When a freestanding sheet of Sn2SSe is calculated with PBE, the average in-plane Young's modulus of the sheet is 29.04 N/m.

When barium strontium zirconium oxide (BaSrZr2O6) (I-42m, no. 121) is calculated with rigid-ion Morse (force field), the lowest Γ-point phonon frequency excluding acoustic modes (imaginary reported as negative) is 29.16 cm^-1.

We ran LDA on copper cadmium oxide (Cu2CdO4) (I41/a, no. 88) and found that its formation enthalpy is -0.99 eV/atom.

We ran GFN1-xTB (tight binding) on NbMoSe4 (Cm) (-1.5% uniaxial strain along [100]) and found that its mean atomic volume is 18.2 Å3/atom.

We ran r2SCAN on rock-salt GeS (Fm-3m) and found that its G_H is 52.85 GPa, its polycrystalline Young's modulus (Hill) is 125.9 GPa, its C11 is 185.6 GPa, its C12 is 9.17 GPa, its C44 is 37.00 GPa and its ν_H is 0.191.

We ran PBE on barium strontium tin oxide (Ba2SrSn3O9) (Cmmm, no. 65) (remark: doubtful) and found that its hole effective mass m_h* harmonically averaged over directions is 1.035 m0.

When hafnium titanium sulfide (HfTiS4) (I-4m2, no. 119) (+0.5% (100) biaxial strain) is calculated with r2SCAN, the cell length c is 10.81 Å, the ρ_calc is 4.457 g/cm3, the average nearest-neighbour interatomic distance is 2.438 Å, the shortest S–neighbor distance in the first coordination shell is 2.393 Å, the maximum first-shell S–neighbour separation r_max is 2.511 Å and the out-of-plane strain normal to (100) is -0.209 %.

When Zn2SnGeO6 (R3, no. 146) is calculated with r2SCAN, the computed minimum direct band gap is 2.355 eV.

When intermetallic LaPb3 (Pm-3m, no. 221) is calculated with MACE-MPA-0 (machine-learned potential), the speed of sound (longitudinal, polycrystalline) is 2.708 km/s, the speed of sound (shear waves, polycrystal) is 1.373 km/s and the elastic Debye temperature θ_D is 146.7 K.

We ran PBE+U on barium cobalt fluoride (Ba4Co3F14) (P-62m, no. 189) and found that its highest spin magnetic moment among all atomic sites is 2.770 Bohr magnetons.

When hexagonal K3Bi (P63/mmc) is calculated with LDA, the C33 is 28.80 GPa, the C44 is 5.07 GPa, the ν_H is 0.265, the speed of sound (longitudinal, polycrystalline) is 2.633 km/s, the speed of sound (shear waves, polycrystal) is 1.488 km/s and the elastic Debye temperature θ_D is 142.4 K.

In the lab, GeO2 (P3221) shows a volume of 13.54 Å³/atom (298 K, diffraction). When alpha-quartz GeO2 (P3221) is calculated with rigid-ion Morse (force field), the mean atomic volume is 16.6 Å3/atom.

When iridium palladium nickel silicide (IrPdNi2Si4) (Pm, no. 6) is calculated with RPBE, the mean atomic volume is 13.8 Å3/atom.

When a freestanding sheet of Sn2SiGeSe8 (+4.8% in-plane biaxial strain) is calculated with r²SCAN+rVV10, the ionization energy is 6.47 eV.

We ran MACE-MPA-0 (machine-learned potential) on gallium aluminum antimonide (GaAlSb2) (P-4m2, no. 115) and found that its mean atomic volume is 29.8 Å3/atom.

When Cd2ZrTiO4S2 (I4mm) is calculated with LDA, the mean atomic volume is 15.4 Å3/atom.

When sodium zinc germanide (Na2ZnGe) (Cmcm, no. 63) (+1.2% shear, axes [010] and [100]) is calculated with r2SCAN (remark: doubtful), the density of states within about 0.2 eV of the Fermi energy is 0.062 states/eV per atom.

In experiments on P3N5 (amorphous), the optical gap is 5.1 eV (film, approximate value). We ran PBEsol on gamma-triphosphorus pentanitride (Imm2, no. 44) (-3.6% [001] uniaxial strain) and found that its computed band gap is 2.68 eV.

When wurtzite tin carbide (P63mc, no. 186) (+1.5% (0001) biaxial strain) is calculated with PBE, the a is 3.644 Å, the cell length c is 5.852 Å, the ρ_calc is 6.449 g/cm3, the average nearest-neighbour interatomic distance is 2.214 Å, the shortest C–neighbor distance in the first coordination shell is 2.214 Å and the maximum first-shell C–neighbour separation r_max is 2.221 Å.

When cadmium cobalt oxide (CdCoO2) (Pmmm, no. 47) is calculated with LDA (VWN) (remark: doubtful: the run may have ended in a false, metastable or unconverged electronic or spin state), the computed band gap is 0.00 eV.

We ran PBEsol on strontium cobalt phosphide (SrCo2P2) (I4/mmm, no. 139) (uniaxial ε_[001] = +1.6%, ε_⊥ = 0) and found that its density of states within about 0.2 eV of the Fermi energy is 0.761 states/eV per atom, its degree of spin polarisation around E_F is 29.58 %, its highest spin magnetic moment among all atomic sites is 0.302 Bohr magnetons and its energy difference ΔE with respect to the unstrained lattice is 1.211 meV/atom.

We ran PBE on SrFe2PbO6 (P4/mmm) and found that its net magnetic moment μ is 0.68 μ_B/atom.

We ran r2SCAN on strontium calcium oxide (Sr2CaO3) (P-3m1, no. 164) and found that its computed minimum direct band gap is 4.092 eV.

As measured, BaZrS3 (Pnma) has a band gap of 1.73 eV (perovskite, direct, UV-Vis and photoluminescence). We ran vdW-DF-cx on perovskite barium zirconium sulfide (Pnma, no. 62) and found that its computed minimum direct band gap is 0.733 eV.

When molybdenum (Mo) (Im-3m, no. 229) is calculated with LAK, the density of states within about 0.2 eV of the Fermi energy is 0.537 states/eV per atom and the average electron speed at the Fermi level is 8.239 10⁵ m/s.

When magnesium antimonide (Mg3Sb2) (P-3m1, no. 164) is calculated with r2SCAN (remark: without LO-TO splitting), the highest phonon wavenumber at q = 0 (without LO–TO splitting) is 251 cm^-1.

When MgZnW2O8 (P2) is calculated with PBEsol (remark: doubtful: it includes the strain energy of another functional's geometry), the formation enthalpy is -2.23 eV/atom.

When bromellite (beryllia) (-1% (0001) biaxial strain) is calculated with r2SCAN, the energy difference ΔE with respect to the unstrained lattice is 2.495 meV/atom and the mean in-plane normal stress in the tension-positive convention is -5.707 GPa.

When magnesium vanadium niobium oxide (Mg2V2Nb2O9) (P-3c1, no. 165) is calculated with PBE+U, the net magnetic moment μ is 0.00 μ_B/atom.

We ran PBEsol on barium iron tin oxide (Ba2FeSnO6) (Cmmm, no. 65) and found that its formation enthalpy is -2.13 eV/atom.

When zirconium orthosilicate (ZrSiO4) (P2/c, no. 13) is calculated with r²SCAN+SOC, the computed minimum direct band gap is 4.370 eV.

When intermetallic WAl (R-3m, no. 166) is calculated with EAM (force field) (remark: doubtful: it relaxed to a cell whose proportions differ from the given one's by over 8%), the mean atomic volume is 17.4 Å3/atom.